r²SCAN+D3(BJ) predicts that ordered Hf$_{0.5}$Zr$_{0.5}$O$_{3}$ (space group Pm, No. 6) has a threshold energy for strong absorption (10 per micrometer) of 6.046 eV, an optical reflectivity at a wavelength of 589 nm of 12.25 %, an index of refraction at 589 nm of 2.077, an extinction coefficient at 589 nm of 0.000, an index of refraction at 193 nm of 2.853 and an extinction coefficient at 193 nm of 0.352. TASK predicts that Cd$_{3}$SeTe$_{3}$Zn (space group P3m1, No. 156) has a threshold energy for strong absorption (10 per micrometer) of 3.203 eV, an optical reflectivity at a wavelength of 589 nm of 19.83 %, an index of refraction at 589 nm of 2.603, an extinction coefficient at 589 nm of 0.083, an index of refraction at 193 nm of 2.499 and an extinction coefficient at 193 nm of 1.339. SOGGA predicts that stannite Cu$_{2}$GeS$_{4}$Zn (space group I-42m, No. 121) has a threshold energy for strong absorption (10 per micrometer) of 1.579 eV, an optical reflectivity at a wavelength of 589 nm of 27.07 %, an index of refraction at 589 nm of 2.998, an extinction coefficient at 589 nm of 0.679, an index of refraction at 193 nm of 2.473 and an extinction coefficient at 193 nm of 1.987. When Cu2GeS4Zn (I-4) is measured, the refractive index is 2.65 (at 886 nm, variable-angle spectroscopic ellipsometry). r2SCAN gives Cs2TlPO4 (space group Imm2) a threshold energy for strong absorption (10 per micrometer) of 4.269 eV, an optical reflectivity at a wavelength of 589 nm of 8.892 %, an index of refraction at 589 nm of 1.850, an extinction coefficient at 589 nm of 0.000, an index of refraction at 193 nm of 1.534 and an extinction coefficient at 193 nm of 0.941. TM predicts that Mg$_{2}$PbSe$_{4}$Zn (space group Pm, No. 6) has a threshold energy for strong absorption (10 per micrometer) of 2.262 eV, an optical reflectivity at a wavelength of 589 nm of 28.34 %, an index of refraction at 589 nm of 3.244, an extinction coefficient at 589 nm of 0.313, an index of refraction at 193 nm of 1.822 and an extinction coefficient at 193 nm of 1.867. HSE06 gives K$_{2}$O$_{4}$PTl (space group Imm2, No. 44) a threshold energy for strong absorption (10 per micrometer) of 5.356 eV, an optical reflectivity at a wavelength of 589 nm of 6.816 %, an index of refraction at 589 nm of 1.707, an extinction coefficient at 589 nm of 0.000, an index of refraction at 193 nm of 2.079 and an extinction coefficient at 193 nm of 0.451. HSE06 gives AgInTe2 (space group Pna21) a threshold energy for strong absorption (10 per micrometer) of 2.226 eV, an optical reflectivity at a wavelength of 589 nm of 29.30 %, an index of refraction at 589 nm of 3.321, an extinction coefficient at 589 nm of 0.344, an index of refraction at 193 nm of 1.708 and an extinction coefficient at 193 nm of 2.216. In the lab, AgInTe2 (chalcopyrite, I-42d) shows a refractive index of 3.4. SCAN+rVV10 gives HSbTe$_{2}$ (space group C2/m, No. 12) a threshold energy for strong absorption (10 per micrometer) of 1.496 eV, an optical reflectivity at a wavelength of 589 nm of 48.93 %, an index of refraction at 589 nm of 4.737, an extinction coefficient at 589 nm of 2.047, an index of refraction at 193 nm of 1.190 and an extinction coefficient at 193 nm of 1.332. HSE06 predicts that Au$_{2}$BaS$_{3}$SeSi (space group P1, No. 1) has a threshold energy for strong absorption (10 per micrometer) of 3.378 eV, an optical reflectivity at a wavelength of 589 nm of 19.95 %, an index of refraction at 589 nm of 2.614, an extinction coefficient at 589 nm of 0.000, an index of refraction at 193 nm of 2.339 and an extinction coefficient at 193 nm of 1.695. SCAN+rVV10 gives OSn (space group Pca2$_{1}$, No. 29) (+3% uniaxial strain along [100], other dimensions held) a threshold energy for strong absorption (10 per micrometer) of 2.945 eV, an optical reflectivity at a wavelength of 589 nm of 23.75 %, an index of refraction at 589 nm of 2.901, an extinction coefficient at 589 nm of 0.037, an index of refraction at 193 nm of 1.542 and an extinction coefficient at 193 nm of 1.247. In the lab, unstrained OSn (P4/nmm) shows a refractive index of 2.78 (at 589 nm). rev-vdW-DF2 predicts that orthorhombic S$_{2}$Si (-3% biaxial strain in the (010) plane) has a threshold energy for strong absorption (10 per micrometer) of 3.828 eV, an optical reflectivity at a wavelength of 589 nm of 17.19 %, an index of refraction at 589 nm of 2.417, an extinction coefficient at 589 nm of 0.000, an index of refraction at 193 nm of 2.828 and an extinction coefficient at 193 nm of 1.635. PBEsol predicts that tetragonal YNbO4 (space group I41/a) (+2% biaxial strain in the (001) plane, other dimensions held) has a threshold energy for strong absorption (10 per micrometer) of 4.211 eV, an optical reflectivity at a wavelength of 589 nm of 16.68 %, an index of refraction at 589 nm of 2.381, an extinction coefficient at 589 nm of 0.000, an index of refraction at 193 nm of 2.584 and an extinction coefficient at 193 nm of 0.934.